{"compound": "Sc₂PCl₃", "space_group": "P4/mmm, No. 123", "system": "-1.5% uniaxial strain along [110]", "method": "revPBE", "atomic volume [Å3/atom]": 23}
{"compound": "ordered Ge₀.₆₂₅Si₀.₃₇₅", "space_group": "Cm, No. 8", "system": "-3% biaxial strain in the (001) plane", "method": "DFT-PBE", "largest Ge–ligand distance in the first coordination shell [Å]": 2.471, "out-of-plane strain ε_⊥ for the (001) orientation [%]": 1.678}
{"compound": "AlGaInN₃", "space_group": "Cm, No. 8", "system": "+2.25% shear strain between [001] and [010]", "method": "PET-OMAD-S (machine-learned potential)", "strain energy per atom [meV/atom]": 1.714, "τ [GPa]": 1.974}
{"compound": "pyrite-type HInO₂", "method": "DFT-PBEsol", "calculated lowest direct bandgap [eV]": 1.717, "experiment": "HInO2 (Pmn21): optical gap 3.7 eV (at an unstated temperature, by diffuse reflectance, on a powder)"}